Ta2Sn2S7Se in P3m1, P substituting for S (site 1 of 7), 1 in 28; r²SCAN+D3(BJ); cell parameter a 3.530 angstrom; c-axis length 23.84 angstrom; average of the 3 shortest interatomic distances from the doping site 2.540 angstrom; relative change in volume per atom -0.352 %
cubic pyrochlore calcium pyrotantalate, gallium substituting for calcium, 1 in 8; PBEsol; cell parameter a 10.39 angstrom; average of the 2 shortest interatomic distances from the doping site 1.853 angstrom; relative change in volume per atom -0.597 %
Ti2RhNiSb2 in R3m; r2SCAN; cell parameter a 4.239 angstrom; c-axis length 20.97 angstrom
Ta₂NbW₅ in Pmm2, orthorhombic; r2SCAN; cell parameter a 5.130 angstrom; b lattice parameter 5.143 angstrom; c-axis length 5.116 angstrom
AuGeAs₂ in I-42d, tetragonal; r2SCAN; cell parameter a 5.841 angstrom; c-axis length 11.13 angstrom
CsRbAuP in P2₁/m, monoclinic, potassium substituting for rubidium, 1 in 8; r2SCAN; cell parameter a 6.356 angstrom; b lattice parameter 6.561 angstrom; c-axis length 6.741 angstrom; average of the 15 shortest interatomic distances from the doping site 3.884 angstrom; relative change in volume per atom -0.646 %
Pd₂AuAg₂In₂ in C2/m, monoclinic; r2SCAN; cell parameter a 9.286 angstrom; b lattice parameter 4.160 angstrom; c-axis length 6.473 angstrom; crystal density 11.43 g cm⁻³; average distance from each atom to its closest neighbor 2.790 angstrom; conventional unit-cell parameter β 96.20 deg
CrB-type manganese monoboride; PBEsol; cell parameter a 2.913 angstrom; b lattice parameter 7.532 angstrom; c-axis length 2.936 angstrom; vs observed: a = 3.01, b = 7.639, c = 2.942 Å (single crystal, single-crystal X-ray diffraction, on the paper's own axes)
Hf₅Ti₂C₃N₄ in R3m, rhombohedral, germanium substituting for carbon (next to 3 Hf and 3 Ti), 11.1% Ge; r2SCAN; cell parameter a 3.216 angstrom; c-axis length 54.70 angstrom; average of the 6 shortest interatomic distances from the doping site 2.456 angstrom; relative change in volume per atom 2.522 %
B2 TmCd, tin substituting for cadmium, 1 in 16; PBEsol; cell parameter a 3.702 angstrom; average of the 8 shortest interatomic distances from the doping site 3.204 angstrom; relative change in volume per atom 0.180 %
RbPb₂Br₅ in Fmmm, orthorhombic, bismuth substituting for lead, 1 in 8; r2SCAN; cell parameter a 12.02 angstrom; b lattice parameter 12.10 angstrom; c-axis length 14.79 angstrom; average of the 8 shortest interatomic distances from the doping site 3.230 angstrom; relative change in volume per atom 0.743 %
Ag2ClBr in I-42d, I substituting for Cl, 1 in 8; r2SCAN; cell parameter a 6.234 angstrom; c-axis length 11.88 angstrom; average of the 4 shortest interatomic distances from the doping site 2.806 angstrom; relative change in volume per atom 1.208 %
TaRuFeAl in F-43m, cubic, cobalt substituting for iron, 1 in 8; r2SCAN; cell parameter a 6.029 angstrom; average of the 8 shortest interatomic distances from the doping site 2.617 angstrom; relative change in volume per atom 0.286 %
β-LiPb in Pm-3m; r2SCAN; cell parameter a 3.541 angstrom; vs observed: a = 3.529 Å (CsCl (B2) type, powder, X-ray diffraction)
Y3Sc2Sb3 in P63/mcm; r2SCAN; cell parameter a 8.780 angstrom; c-axis length 6.129 angstrom
Sn4BiTe5 in I4/m; r2SCAN; cell parameter a 10.09 angstrom; c-axis length 6.401 angstrom
2H-stannic sulfide in P-3m1, trigonal, tantalum substituting for tin, 1 in 9; r²SCAN+D3(BJ); cell parameter a 3.657 angstrom; c-axis length 5.915 angstrom; average of the 6 shortest interatomic distances from the doping site 2.482 angstrom; relative change in volume per atom -0.465 %
Ga₆P₂AsSb₃ in P3m1, trigonal; r2SCAN; cell parameter a 4.128 angstrom; c-axis length 20.24 angstrom
Ca3Ag2Ga in P4/mmm, La substituting for Ca (next to 8 Ag), 8.33% La; r2SCAN; cell parameter a 3.649 angstrom; c-axis length 11.28 angstrom; average of the 8 shortest interatomic distances from the doping site 3.225 angstrom; relative change in volume per atom 1.078 %
La₄Au₃Li in Pmm2, orthorhombic; r2SCAN; cell parameter a 3.997 angstrom; b lattice parameter 4.856 angstrom; c-axis length 11.54 angstrom; crystal density 8.552 g cm⁻³; average distance from each atom to its closest neighbor 3.077 angstrom; mean Li–neighbor distance (9 nearest neighbors) 3.178 angstrom
RuAl₅ in I4/mcm, tetragonal, silicon substituting for aluminum (2-fold site), 10% Si; r2SCAN; cell parameter a 6.425 angstrom; c-axis length 9.502 angstrom; average of the 2 shortest interatomic distances from the doping site 2.288 angstrom; relative change in volume per atom -1.068 %
ferroelectric lithium metaniobate, antimony substituting for lithium, 1 in 8; r2SCAN; cell parameter a 5.261 angstrom; c-axis length 13.87 angstrom; average of the 6 shortest interatomic distances from the doping site 2.243 angstrom; relative change in volume per atom 4.721 %
LiLa₂CuO₂S₂ in P-4m2, tetragonal, cadmium substituting for copper, 1 in 4; r2SCAN; cell parameter a 4.029 angstrom; c-axis length 8.710 angstrom; average of the 4 shortest interatomic distances from the doping site 2.664 angstrom; relative change in volume per atom 3.499 %
tetragonal lanthanum orthovanadate in I4₁/amd, tetragonal, niobium substituting for lanthanum, 1 in 6; PBEsol; cell parameter a 7.329 angstrom; c-axis length 6.382 angstrom; average of the 8 shortest interatomic distances from the doping site 2.230 angstrom; relative change in volume per atom -4.344 %
Rb₂CaZn₂S₄ in C2/m, monoclinic; HSE06; cell parameter a 15.45 angstrom; b lattice parameter 4.016 angstrom; c-axis length 7.830 angstrom; crystal density 3.405 g cm⁻³; average distance from each atom to its closest neighbor 2.617 angstrom; conventional unit-cell parameter β 109.3 deg
Zr₂PdNiCu₂In₂ in P-4m2, tetragonal, cobalt substituting for nickel, 1 in 4; PBEsol; cell parameter a 4.482 angstrom; c-axis length 6.420 angstrom; average of the 8 shortest interatomic distances from the doping site 2.721 angstrom; relative change in volume per atom -0.025 %
MgPt8 in I4/mmm; r2SCAN; cell parameter a 8.349 angstrom; c-axis length 3.927 angstrom; crystal density 19.23 g cm⁻³; average distance from each atom to its closest neighbor 2.750 angstrom; shortest interatomic distance d_min 2.742 angstrom
BaPd3Ga2 in P6/mmm, Zn substituting for Pd, 1 in 18; r2SCAN; cell parameter a 5.820 angstrom; c-axis length 3.954 angstrom; average of the 8 shortest interatomic distances from the doping site 2.717 angstrom; relative change in volume per atom 0.419 %
AgCr₄MnSe₈ in I-4m2, tetragonal, arsenic substituting for selenium (next to 3 Cr and 1 Mn), 1 in 16; r2SCAN; cell parameter a 7.528 angstrom; c-axis length 10.64 angstrom; average of the 4 shortest interatomic distances from the doping site 2.537 angstrom; relative change in volume per atom -0.512 %
rhombohedral molybdenum diboride, lead substituting for molybdenum, 1 in 8; r2SCAN; cell parameter a 3.027 angstrom; c-axis length 21.58 angstrom; average of the 10 shortest interatomic distances from the doping site 2.559 angstrom; relative change in volume per atom 4.300 %
BiAsSe3 in R3m; r²SCAN+rVV10; cell parameter a 3.954 angstrom; c-axis length 28.74 angstrom
WPt9Cu2 in P4/mmm; r2SCAN; cell parameter a 3.898 angstrom; c-axis length 11.61 angstrom